Calculated properties

- hexagonal Hf5Ga3 (P6_3/mcm, no. 193), +1.6% isotropic strain within the (0001) plane: r2SCAN meta-GGA a-axis length 8.069 angstrom, unit cell dimension c 5.622 angstrom, mass per unit volume 11.54 g/cc, average nearest-neighbor distance ⟨dNN⟩ 2.772 angstrom, shortest Ga nearest-neighbour distance 2.759 angstrom, distance from Ga to its farthest first-shell neighbor 3.316 angstrom; vs lab value: unstrained Hf5Ga3 (P63/mcm): a = 7.96, c = 5.678 Å (powder X-ray diffraction)
- orthorhombic Ta3N5 (Cmcm, no. 63): TASK computed VBM–CBM gap 1.97 eV
- Li2Au2SeS (C2/m), -0.5% biaxial strain in the (010) plane: PBE0 computed VBM–CBM gap 2.51 eV
- monoclinic Cd2IrO4 (P2/m, no. 10), in the unit cell of Mn2IrO4: HSE06 hybrid DFT (remark: doubtful) computed VBM–CBM gap 0.33 eV
- CuGaO2 (Pna21), -1.6% uniaxial strain along [001]: mBEEF median energy of optical excitations 4.845 eV
- tetragonal LiGa3As2Se2 (P-4m2, no. 115): DFT (PBEsol) (remark: doubtful) relative permittivity εr (electronic contribution, averaged over directions) 9.288, mean long-wavelength refractive index 3.048
- rhombohedral CoRh3P4S4 (R3, no. 146): TASK direction-averaged hole mass mh (harmonic mean) 0.452 m0
- monoclinic Cu4Zn2SiGeSe6Te2 (Pm, no. 6), +1.8% shear, axes [010] and [100]: HSE06 hybrid DFT average nearest-neighbor distance ⟨dNN⟩ 2.410 angstrom, shortest Te nearest-neighbour distance 2.515 angstrom, distance from Te to its farthest first-shell neighbor 2.654 angstrom
- cubic WCo7 (Fm-3m, no. 225), ε_biax = +2% in the (001) plane, all other strains zero: v2-sregTM density of electronic states g(E) within roughly 0.2 eV on either side of the Fermi level 0.861 states/eV per atom, spin polarization around the Fermi energy -73.31 %, max. atomic spin moment ms 2.040 μB
- cubic Pb2ZnWO6 (Fm-3m, no. 225): AM05 me* 1.32 m0
- rhombohedral Ta6Ni7 (R-3m, no. 166): r2SCAN meta-GGA stiffness matrix element C33 413.9 GPa, stiffness matrix element C44 92.52 GPa, ν (Hill average) 0.300, aggregate compressional wave velocity VP 5.188 km s⁻¹, shear sound speed (polycrystalline) 2.771 km s⁻¹, Debye temperature from elastic wave velocities 386.0 K
- triclinic Mg4TiSnO8 (P-1, no. 2), -1% isotropic strain within the (001) plane: HSE06 hybrid DFT computed VBM–CBM gap 4.34 eV
- C16H22Br6F2As2Sn (P-1): PET-MAD-S 1.6+D3(BJ) (machine-learned potential) K0 9 GPa
- cubic Ca2ZrTaO6 (Fm-3m, no. 225): HSE06 hybrid DFT mean atomic volume 13.2 Å^3/atom
- monoclinic Ag7Ni (C2/m, no. 12): EAM (force field) lowest zone-center optical phonon frequency (negative if imaginary) 57.15 1/cm
- orthorhombic TaP (Cmcm, no. 63), +2% isotropic strain within the (001) plane: DFT (PBEsol) density of electronic states g(E) within roughly 0.2 eV on either side of the Fermi level 0.495 states/eV per atom, mean Fermi velocity ⟨vF⟩ 4.848 10⁵ m/s, strain energy 15.05 meV per atom, mean biaxial stress (tension positive) 7.705 GPa
- Ga2PAs (Cm), +3% biaxial strain in the (010) plane, other dimensions held: r2SCAN meta-GGA strain energy 22.34 meV per atom, mean biaxial stress (tension positive) 5.200 GPa
- tetragonal ZnAl2HfN4 (I-42m, no. 121): DFT-LDA (remark: without LO-TO splitting) ω_max(Γ) 762 1/cm
- orthorhombic BiSbO4 (Cmmm, no. 65): RPA@r²SCAN ΔEf -1.36 eV atom⁻¹
- trigonal HfZrGeSe6 (P3m1, no. 156): PET-OMat-S (machine-learned potential) lowest zone-center optical phonon frequency (negative if imaginary) -34.53 1/cm
- monoclinic Cd3Mg3S4Se2 (C2/m, no. 12): MACE-MPA-0+D3(BJ) (machine-learned potential) ΔEf -1.02 eV atom⁻¹
- orthorhombic V3Cu (Cmmm, no. 65): HSE06 hybrid DFT mean atomic volume 12.7 Å^3/atom
- Au5NiSb (P4/mmm), on the lattice of Au5NiAs: LAK density of electronic states g(E) within roughly 0.2 eV on either side of the Fermi level 0.446 states/eV per atom
- tetragonal Ni3AlSi2 (P4/mmm, no. 123), P = 2.5 GPa: r²SCAN-L optical reflectance for 589 nm light 54.27 %, refractive index at a wavelength of 589 nm 2.686, k (589 nm) 3.147, refractive index at a wavelength of 193 nm 2.107, k (193 nm) 3.243
- cubic CsMgF3 (Pm-3m, no. 221), initial symmetry P4/mbm: DFT-LDA computed VBM–CBM gap 7.10 eV
- trigonal BiSbSe2Te (P3m1, no. 156): DFT-LDA mean atomic volume 28.6 Å^3/atom
- monoclinic FeCoPd4Mn10 (C2/m, no. 12): PET-OMat-S (machine-learned potential) ΔEf 0.06 eV atom⁻¹
- triclinic C4H5AsO4S (P-1, no. 2): BEEF-vdW (remark: doubtful: it includes the strain energy of another functional's geometry) ΔEf -0.39 eV atom⁻¹
- monoclinic BaAgNiAl5 (C2/c, no. 15): r2SCAN meta-GGA density of electronic states g(E) within roughly 0.4 eV on either side of the Fermi level 0.300 states/eV per atom, relative energy vs. Imm2 ordering -9.843 meV per atom
- rhombohedral Zr2Fe3Ni (R-3m, no. 166): HSE06 hybrid DFT (remark: not the ground state) density of electronic states g(E) within roughly 0.2 eV on either side of the Fermi level 0.565 states/eV per atom, spin polarization around the Fermi energy 12.98 %, max. atomic spin moment ms 3.350 μB
- orthorhombic MoO2 (Pbcn, no. 60): WC (remark: doubtful: it includes the strain energy of another functional's geometry) E − E(Pa-3) -264.4 meV per atom
- Ag2HgSiS3Te (Cm): DFT (PBEsol) mean atomic volume 23.5 Å^3/atom